Simulation summary

Within HSE06@PBE, tetragonal Rb₃NbSe₄ (I4̄2m, No. 121) is found to have a computed smallest direct gap of 3.149 eV. monoclinic NbWMo₂S₈ (Cm, No. 8) (ε_[010] = +1.2%, uniaxial) was studied in PBE+D3(BJ), where its elastic strain energy equals 1.346 meV per atom and its uniaxial stress σ (positive in tension) equals 2.367 GPa. trigonal CoNiCu₂ (P3m1, No. 156) was studied in DFT (PBE), where its cell volume per atom equals 11.4 Å3/atom. Within DFT (PBE), bcc iron (Im3̄m, No. 229) is found to have a stiffness matrix element C12 of 152.6 GPa, a stiffness matrix element C44 of 98.02 GPa and a maximum local spin moment of 2.160 μB. Experiment gives Fe (Im-3m) a C12 of 141 GPa (α, bcc, single crystal, 298 K), a C44 of 116 GPa (bcc, 250 K) and an ordered moment of 2.2 μB (for Fe, polarized neutron diffraction). Within DFT (PBEsol), rhombohedral ordered NiGe₀.₂₅Si₀.₇₅ (R3, No. 146) (biaxial ε∥ = -1%, (112̄0) plane) is found to have a cell volume per atom of 11.4 Å3/atom. Within r2SCAN meta-GGA, trigonal Al₃PAs₂ (P3m1, No. 156) (biaxial ε∥ = +0.5%, (0001) plane) is found to have an elastic strain energy of 0.584 meV per atom and a mean in-plane stress σ∥ (positive = tensile) of 0.895 GPa. orthorhombic ordered Ge₀.₇₅Si₀.₂₅O₂ (Immm, No. 71) was studied in PBE0@PBE, where its computed smallest direct gap equals 4.932 eV. Within PET-OMat-S (machine-learned potential), hexagonal CaTiGa₄ (P6/mmm, No. 191) is found to have a stiffness matrix element C44 of 50.16 GPa, a Poisson's ratio (Hill) of 0.280, a longitudinal sound velocity vl (polycrystalline) of 4.350 km s⁻¹, a vt (polycrystal) of 2.405 km s⁻¹ and an elastic-constant Debye temperature TD of 299.6 K. Within r2SCAN meta-GGA, monoclinic ordered InP₀.₈₇₅As₀.₁₂₅ (Cm, No. 8) is found to have a computed band-gap energy of 0.90 eV. Within DFT (PBE), tetragonal ordered Cs₀.₅Na₀.₅PbBr₃ (P4/mmm, No. 123) (P = 2 GPa) is found to have a cell volume per atom of 39.4 Å3/atom. Within r2SCAN meta-GGA, a sheet of Mo2SeS3 (+1.6% uniaxial strain along a shortest lattice vector) is found to have an effective mass of electrons of 0.46 m_0. Within GFN1-xTB (tight binding), rhombohedral ordered Ga₀.₈Al₀.₂N (R3m, No. 160) (remark: without LO-TO splitting) is found to have a maximum zone-center phonon frequency (no LO-TO splitting) of 528 cm⁻¹. Within DFT (PBE), tetragonal Ni₃Cu (I4/mmm, No. 139) is found to have a ΔHf of 0.03 eV/atom. Within SevenNet-0 (machine-learned potential), rhombohedral LiY₃Pd₂Zn₂ (R3̄m, No. 166) is found to have a compression modulus of 58 GPa. Within DFT-LDA, rhombohedral GaCdInO₄ (R3m, No. 160) (P = 7.5 GPa) is found to have a cell volume per atom of 11.9 Å3/atom. C40 CrSi2 (P6222) (+3% uniaxial strain along [0001]) was studied in SevenNet-0 (machine-learned potential) (remark: without LO-TO splitting), where its maximum zone-center phonon frequency (no LO-TO splitting) equals 333 cm⁻¹. Experimentally, unstrained CrSi2 (P6422) has a highest zone-centre phonon of 456 cm⁻¹ (single crystal, 295 K, circularly polarised Raman). Within PBE+U, monoclinic Li₄Mn₅Sb₃O₁₆ (Cm, No. 8) is found to have a computed lowest unoccupied minus highest occupied band energy on the Brillouin-zone sampling grid (can exceed the band gap, 0 if smaller than 0.1 eV) of 0.00 eV. Within optB88-vdW, trigonal AgGaSSe (P3m1, No. 156) (remark: doubtful: it includes the strain energy of another functional's geometry) is found to have a ΔHf of -0.16 eV/atom. Within PET-OMat-S (machine-learned potential), rhombohedral Cu₂SbBr (R3̄m, No. 166) is found to have a ΔHf of -0.02 eV/atom. A two-dimensional structure of NbSSe was studied in DFT (PBE), where its work function φ equals 5.81 eV. monoclinic InAlO₃ (Cm, No. 8) (ε_[001] = -2.25%, uniaxial) was studied in DFT (PBE), where its elastic strain energy equals 2.876 meV per atom and its uniaxial stress σ (positive in tension) equals -3.482 GPa. Within DFT (PBE), rhombohedral ZrSiC₂ (R3m, No. 160) is found to have a computed band-gap energy of 1.01 eV. Zr3VC4 (Pm-3m) was studied in DFT (PBEsol), where its crystal density equals 6.538 g cm⁻³, its ⟨dNN⟩ equals 2.279 Å, its cell parameter a equals 4.557 Å and its average V-site bond length (6 nearest neighbors) equals 2.279 Å. monoclinic copper(I) telluride (C2/c, No. 15) was studied in DFT (PBE), where its crystal density equals 5.657 g cm⁻³, its ⟨dNN⟩ equals 2.510 Å, its cell parameter a equals 4.540 Å, its lattice parameter b equals 7.788 Å, its c-axis lattice parameter equals 8.458 Å and its lattice angle β of the conventional cell equals 90.53 °. In the lab, Cu2Te (phase not stated) shows a density of 7.27 g/cm³.